When CaCd2ZnSe4 [R3m] (at 1 GPa) is calculated with MS0, the volume is 28.4 Å³/atom. When GaHf$_2$C [No. 166] is calculated with optB86b-vdW, the volume is 16.0 Å³/atom. We ran r2SCAN+rVV10 on SnInPd [No. 46] and found that its volume is 20.2 Å³/atom. We ran HSE06 on ordered LaCo$_2$Sb$_{0.5}$As$_{1.5}$ [No. 38] (remark: doubtful: the cell isn't fully relaxed) and found that its volume is 19.5 Å³/atom. We ran MACE-MPA-0 (machine-learned potential) on AgCuZr$_6$ [No. 200] and found that its volume is 20.4 Å³/atom. We ran r2SCAN on AgHfSc [No. 11] and found that its volume is 20.7 Å³/atom. We ran r2SCAN on CsSeO$_4$ [No. 2] and found that its volume is 19.8 Å³/atom. When Ni$_2$Ta$_5$ [No. 139] is calculated with SevenNet-0 (machine-learned potential), the volume is 16.1 Å³/atom. When Ti6SnTe2 [P-62m] is calculated with PBEsol, the volume is 18.4 Å³/atom. We ran r2SCAN on MnCoGa [I4mm] and found that its volume is 12.8 Å³/atom. When ZrYBa$_2$O$_6$ [No. 12] (biaxially strained by +2.4% in the (001) plane) is calculated with HSE06, the volume is 16.3 Å³/atom. When Tl2HgSiSe4 [I-42m] (+1.5% biaxial strain in the (100) plane) is calculated with PBEsol, the volume is 26.6 Å³/atom. When NaIBr$_2$ [No. 12] is calculated with HSE06, the volume is 38.6 Å³/atom. We ran PBEsol on ordered Cd$_{0.4}$Hg$_{0.6}$S$_{0.2}$Te$_{0.8}$ [No. 8] (-1.6% strain applied along the [010] axis) and found that its volume is 32.1 Å³/atom. When γ''-Ni$_3$Nb [No. 139] is calculated with LDA, the volume is 11.7 Å³/atom. Experiment gives it a volume of 12.14 Å³/atom (diffraction). When ordered Sr$_{0.25}$Ca$_{0.75}$Hg$_2$ [No. 8] is calculated with HSE06 (remark: doubtful), the volume is 26.6 Å³/atom.